Computed values

Task: estimate the HSE result for TiW2CN2 (space group P3m1).
Answer: theoretical band-gap energy 0.0 eV

Task: estimate the rev-vdW-DF2 result for B2 iron monosilicide (-1% biaxial strain in the (111) plane).
Answer: theoretical band-gap energy 0.0 eV
When unstrained FeSi (B20 (ε), P213) is measured, the band gap is 0.05 eV.

Q: What does HSE give for InGa2AlP3Sb (space group Cm, monoclinic)?
A: The theoretical band-gap energy is 1.0 eV.

Q: What does DD-r2SCANH give for TiHfO4 (space group I41/a, tetragonal)?
A: The theoretical band-gap energy is 5.5 eV.
As measured, TiHfO4 (orthorhombic, Pbcn) has an optical gap of 3.42 eV (nanostructure, nanocrystalline sputtered film, allowed indirect transition, optical transmission).

Q: What does MS0 give for TiNbGe (space group Ima2)?
A: The theoretical band-gap energy is 0.0 eV.

Task: estimate the mBJ result for CaZnTeO5 (space group C2/c).
Answer: theoretical band-gap energy 3.8 eV

Task: estimate the r²SCAN result for RhPt2Sn (space group P4/mmm, tetragonal).
Answer: theoretical band-gap energy 0.0 eV

Q: What does HSE give for Y2Pd4AlGa3 (space group Amm2)?
A: The theoretical band-gap energy is 0.0 eV.

Q: What does WC give for CdZn5S4Se2 (space group P3m1, trigonal)?
A: The theoretical band-gap energy is 1.3 eV.

Q: What does r2SCAN+D4+SOC give for Cs2ZnF4 (space group I4/mmm, tetragonal)?
A: The theoretical band-gap energy is 5.4 eV.

Task: estimate the HSE result for Ti6PdPt (space group Pm-3, cubic) (+0.75% biaxial strain in the (110) plane).
Answer: theoretical band-gap energy 0.0 eV

Task: estimate the PBEsol+D3(BJ) result for mercury(I) iodide (HgI) (space group I4/mmm, tetragonal) (remark: doubtful: it relaxed to a cell whose proportions differ from the given one's by over 8%).
Answer: theoretical band-gap energy 0.7 eV
Measurements on HgI (I4/mmm) find a band gap of 2.37 eV (at 300 K, by optical absorption, on a single crystal).

Q: What does r²SCAN give for SrCl2 (space group P42/mnm)?
A: The theoretical band-gap energy is 6.0 eV.
As measured, SrCl2 (Fm-3m) has a band gap of 7.5 eV (Cl K and L2).

Task: estimate the HSE06+D3(BJ) result for BiSb3STe5 (space group Pm, monoclinic) (+2.4% uniaxial strain along [001], other dimensions held).
Answer: theoretical band-gap energy 0.7 eV

Q: What does CAM-B3LYP give for lithium metaaluminate (LiAlO2) (space group I-42d, tetragonal)?
A: The theoretical band-gap energy is 10.3 eV.

Task: estimate the DFT-LDA result for Pb2SiGe3 (space group Cm).
Answer: theoretical band-gap energy 0.0 eV

Q: What does HSE give for Ga3AlPN3 (space group Pm, monoclinic)?
A: The theoretical band-gap energy is 0.7 eV.

Task: estimate the B1WC result for Mg3ZnO4 (space group P4/mmm, tetragonal) (-4.5% uniaxial strain along [100]).
Answer: theoretical band-gap energy 4.2 eV

Task: estimate the HSE result for Ba4SnSiSe8 (space group Pm, monoclinic) (on the lattice of Ba4SnSiS8).
Answer: theoretical band-gap energy 2.3 eV

Q: What does r2SCAN0 give for anatase hafnium dioxide (space group I41/amd, tetragonal) (at 6 GPa)?
A: The theoretical band-gap energy is 7.3 eV.
Measurements on HfO2 (monoclinic, P21/c) at ambient pressure find a band gap of 5.8 eV.

Task: estimate the HSE result for Cu2Sb-type manganese aluminum germanide (space group P4/nmm, tetragonal) (at 15 GPa).
Answer: theoretical band-gap energy 0.0 eV
Measurements on MnAlGe (P4/nmm) at ambient pressure find a band gap of 0 eV (metallic, no gap).

Task: estimate the N12-SX result for Mg3BN3 (space group P4/mmm) (-2% biaxial strain in the (001) plane).
Answer: theoretical band-gap energy 1.6 eV

Task: estimate the evGW0@r2SCAN result for ScZnRhO4 (space group Imma, orthorhombic).
Answer: theoretical band-gap energy 2.5 eV

Task: estimate the HSE result for Al3AsSb2 (space group I-4m2) (-1.2% biaxial strain in the (001) plane).
Answer: theoretical band-gap energy 1.6 eV

Q: What does HISS give for Nb3Co2Cu (space group P-3m1)?
A: The theoretical band-gap energy is 0.0 eV.

Task: estimate the HSE06+D3 result for silicon(IV) selenide (SiSe2) (space group Ibam, orthorhombic) (at 8 GPa).
Answer: theoretical band-gap energy 1.9 eV
In the lab, SiSe2 (phase not stated) at ambient pressure shows a band gap of 2.4 eV.

Task: estimate the HSE result for Mg2Zn4S3Se3 (space group P2/m, monoclinic) (on the lattice of Mg2Cd4S3Se3).
Answer: theoretical band-gap energy 1.0 eV

Task: estimate the r²SCAN result for In2SeBrCl3 (space group Fmm2, orthorhombic).
Answer: theoretical band-gap energy 1.4 eV

Q: What does DFT-LDA give for NaAgTe (space group P4/nmm)?
A: The theoretical band-gap energy is 0.2 eV.

Q: What does HSE give for bismuth scandium oxide (BiScO3) (space group R3c, rhombohedral)?
A: The theoretical band-gap energy is 4.3 eV.

Q: What does optB88-vdW give for SnGeSeTe (space group P21/m, monoclinic) (+2% uniaxial strain along [010], other dimensions held)?
A: The theoretical band-gap energy is 0.6 eV.

Task: estimate the r²SCAN result for In3AlP3Sb (space group Pmm2, orthorhombic) (+1% biaxial strain in the (100) plane).
Answer: theoretical band-gap energy 0.7 eV